Simulation summary

## RbMg4Sb3 (space group P4/mmm)
mTASK results
hole effective mass mh* harmonically averaged over directions: 0.588 m₀

## Au5In (space group P2/m)
GGA-PBEsol results
cell volume per atom: 17.6 Å³/atom

## C6H8As2 (space group P2_1/c), at 2 GPa
HLE17 results
calculated VBM–CBM gap: 1.23 eV

## Co6PtGe4 (space group P3m1)
GGA-PBEsol results
DOS near EF (about ±0.4 eV): 1.078 states/eV per atom
spin polarisation in the vicinity of the Fermi level: -35.97 %
maximum atom-resolved spin moment: 1.366 Bohr magnetons

## Ge3AsO4F3 (space group R3)
HSE results
calculated minimum direct band gap: 5.302 eV

## CsNaOsO4 (space group I-4), -1% uniaxial strain along [001]
r²SCAN results
E_strain: 0.164 meV per atom
uniaxial normal stress (compression negative): -0.163 GPa

## Ti4AuC2As (space group P-6m2), +1.5% uniaxial strain along [11-20]
r²SCAN results
calculated VBM–CBM gap: 0.00 eV

## FeCu2Ga3 (space group P4/mmm)
r²SCAN results
heat of formation: 0.04 eV per atom

## Ti2Co5NiAl4 (space group I4/mmm), +1% uniaxial strain along [001]
OFR2 results
DOS near EF (about ±0.4 eV): 0.701 states/eV per atom

## Sc3Y2Ga2N7 (space group R3m), at 12 GPa
r²SCAN results
calculated minimum direct band gap: 1.336 eV

## strontium hafnate (SrHfO3) (space group Cmcm)
rSCAN results
remark: doubtful: it includes the strain energy of another functional's geometry
heat of formation: -3.76 eV per atom
measured: SrHfO3 (Pnma): formation enthalpy -1784 kJ/mol (298 K, Kubaschewski's thermochemical tables)

## CsYHgSe3 (space group Cmcm), -0.75% uniaxial strain along [010]
r²SCAN results
electron effective mass: 0.27 m₀

## Ni3Sn (space group I4/mmm)
r2SCAN+SOC results
calculated VBM–CBM gap: 0.00 eV
measured: Ni3Sn (P63/mmc): band gap 0 eV (metallic, no gap)

## KCO2H (space group Cmcm)
mBJ results
remark: doubtful
hole effective mass mh* harmonically averaged over directions: 6.438 m₀

## MgCd3SeTe3 (space group R3m)
PET-OMAD-S (machine-learned potential) results
bulk elastic modulus: 41 GPa

## CsRbCd2SbAs (space group Imm2)
PET-OMAD-S (machine-learned potential) results
cell volume per atom: 32.2 Å³/atom